Computed values

At the HSE level, SnReS4 (C2/m, monoclinic) (at 2 GPa) shows a magnetic moment of 0.28 μ_B/atom.
When unstrained CoPt (P4/mmm) is measured, the net moment is 1.2 μB/atom. At the r2SCAN+SOC level, L10 CoPt (+1.12% shear, axes [100] and [001]) shows a magnetic moment of 1.21 μ_B/atom.
According to HSE, TiCo6Si5 (Cmmm, orthorhombic) has a magnetic moment of 0.50 μ_B/atom.
At the WC level, Ni8AuCoSn2 (P3m1, trigonal) shows a magnetic moment of 0.21 μ_B/atom.
According to r²SCAN, A-type gadolinium(III) oxide has a magnetic moment of 2.80 μ_B/atom.
According to AM05, ZrMnZn3Hg (R3m, rhombohedral) (+2.4% [0001] uniaxial strain, lateral dimensions fixed) has a magnetic moment of 0.23 μ_B/atom.
At the HSE level, SrRh2O6 (P-31m, trigonal) shows a magnetic moment of 0.44 μ_B/atom.
According to SOGGA11, CoC4N2H4Br2 (Cmmm, orthorhombic) (lattice parameters set to CoC4N2H4Cl2 values) has a magnetic moment of 0.08 μ_B/atom.
According to GGA-PBEsol, BaOsSbO6 (P312, trigonal) has a magnetic moment of 0.30 μ_B/atom.
As measured, MnFe2Sn (P63/mmc) has a saturation moment per atom of 1.468 μB (polycrystal, 10 K). At the TASK level, MnFe2Sn (P4/mmm, tetragonal) shows a magnetic moment of 1.14 μ_B/atom.
According to GGA-PBEsol, Zr4CrN5 (R-3m, rhombohedral) (+1.2% strain applied along the [0001] axis) (remark: doubtful) has a magnetic moment of 0.20 μ_B/atom.
At the rev-vdW-DF2 level, FeTeCl7 (P1, triclinic) (at 2 GPa) shows a magnetic moment of 0.56 μ_B/atom.